First-principles data

wurtzite ZnSe in P63mc / PBE / lowest ω_opt(Γ) (< 0 if imaginary) 50.89 cm-1
Hf₃NiSi₄ in Pm, no. 6, +0.75% biaxial strain in the (010) plane / PBE / average DOS within approximately ±0.2 eV of the Fermi level 0.519 states/eV per atom
ordered Ge₂.₅Si₀.₅N₄ in Pm, no. 6, +2% uniaxial strain along [001] / MACE-MPA-0 (machine-learned potential) / volume per atom 12.4 Å³ per atom
TaWAs₂ in Pmm2, no. 25, -2.4% biaxial strain in the (100) plane / LDA+SOC / average DOS within approximately ±0.2 eV of the Fermi level 0.395 states/eV per atom / mean Fermi velocity ⟨v_F⟩ 4.060 10⁵ m/s
LuSr₂VO₆ in P4/mmm, no. 123 / PET-MAD-S 1.6 (machine-learned potential) / modulus of rigidity (Hill average) 82.15 GPa / Hill Young's modulus E_H 205.8 GPa / C11 285.1 GPa / C12 68.68 GPa / C13 53.71 GPa / C33 324.2 GPa
cubic PbHfO₃ in Pm3̄m, no. 221 / r²SCAN / E − E(Imma) 27.11 meV/atom
NiRu2Co in P-6m2, on the lattice of MoRu2Co / PBEsol / net spin moment 0.21 Bohr magnetons per atom
LaAgOS in P3m1, no. 156 / SevenNet-l3i5+D3(BJ) (machine-learned potential) / formation energy per atom -1.79 eV per atom
Ge2Si in I-4m2, +2% biaxial strain in the (110) plane / r²SCAN / direction-averaged hole mass m_h (harmonic mean) 0.105 m_e / strain energy per atom 7.727 meV/atom / mean biaxial stress (tension positive) 2.905 GPa
NaSbF₆ in Fm3̄m, no. 225 / GW (G0W0 from PBE) / calculated electronic band gap 9.95 eV
SnGeS2 in Pmn21 / LDA / direction-averaged hole mass m_h (harmonic mean) 0.298 m_e
In₄GaAs₂P₃ in I4̄m2, no. 119 / SevenNet-0 (machine-learned potential) / lowest ω_opt(Γ) (< 0 if imaginary) 46.25 cm-1
NbAlC₂ in P3m1, no. 156 / PET-OMat-S (machine-learned potential) (remark: doubtful) / K_0 195 GPa
BiTaO4 in Cmmm, on the lattice of BiVO4 / HSEsol / calculated E_g (direct) 2.152 eV; vs measured: unstrained BiTaO4 (P-1): band gap 3.06 eV (powder, UV-vis diffuse reflectance)
SnSi11 in P3m1 / r²SCAN / ρ 2.797 g/cm^3 / mean nearest-neighbor separation 2.378 Å / lattice constant a 3.890 Å / cell length c 19.37 Å / ⟨d_NN⟩ (Sn site, 4-fold coordination) 2.517 Å
Ag2CuAl in I-4m2 / PBEsol / volume per atom 14.9 Å³ per atom
CrMoO₆ in P4mm, no. 99 / PBE / ρ 3.362 g/cm^3 / mean nearest-neighbor separation 1.713 Å / lattice constant a 5.069 Å / ⟨d_NN⟩ (Cr site, 5-fold coordination) 1.750 Å
MnFe₂Pt₃Ni₆ in Pmm2, no. 25 / PBEsol / average DOS within approximately ±0.4 eV of the Fermi level 0.854 states/eV per atom / electron spin polarization in an energy window around E_F -30.37 % / largest local spin magnetic moment μ_spin 3.358 Bohr magnetons
B₄PN₃ in P4̄3m, no. 215 / r²SCAN / direction-averaged hole mass m_h (harmonic mean) 0.404 m_e
Ti₂N₂O in Cmc2₁, no. 36 / SevenNet-0 (machine-learned potential) / K_0 43 GPa
Si5Ge3Sn2 in R3m, at 2 GPa / GFN1-xTB (tight binding) / volume per atom 23.7 Å³ per atom
ScInO₃ in C2/m, no. 12 / PBEsol / calculated electronic band gap 2.89 eV
GeSc₂Te₄, 2D sheet / WC / CBM effective mass 1.20 m_e
β′-AgZn in Pm3̄m, no. 221 / r²SCAN / volume per atom 15.5 Å³ per atom; vs measured: volume 15.72 Å³/atom (diffraction)
hexagonal TmMnO₃ in P6₃cm, no. 185 / PBE+U / volume per atom 12.4 Å³ per atom
ordered Ge₀.₆₂₅Si₀.₃₇₅ in P3m1, no. 156 / PBE0 (remark: doubtful: the step to a band edge, which was taken from another method's bands, may not hold here) / calculated electronic band gap 1.48 eV
KSr2AsI2 in P-6m2 / PET-MAD-S 1.6 (machine-learned potential) / volume per atom 38.1 Å³ per atom
KLaZr₂O₆ in I4̄2m, no. 121, +2.4% biaxial strain in the (001) plane, other dimensions held / PBEsol / direction-averaged hole mass m_h (harmonic mean) 1.348 m_e / mean biaxial stress (tension positive) 7.737 GPa
TiYAl₂O₆ in P4/mmm, no. 123 / r²SCAN (remark: doubtful: it includes the strain energy of another functional's geometry) / formation energy per atom -3.02 eV per atom
TiAl in P6̄m2, no. 187, +0.8% biaxial strain in the (11-20) plane / EAM (force field) / strain energy per atom 0.801 meV/atom / mean biaxial stress (tension positive) 0.899 GPa
AuZn2 in I4/mmm, +2.25% uniaxial strain along [110] / vdW-DF-cx / lowest ω_opt(Γ) (< 0 if imaginary) 115.3 cm-1
Ba₃HfSn₂O₉ in P4/mmm, no. 123, -3% biaxial strain in the (001) plane, other dimensions held / optB88-vdW / strain energy per atom 31.33 meV/atom / mean biaxial stress (tension positive) -12.31 GPa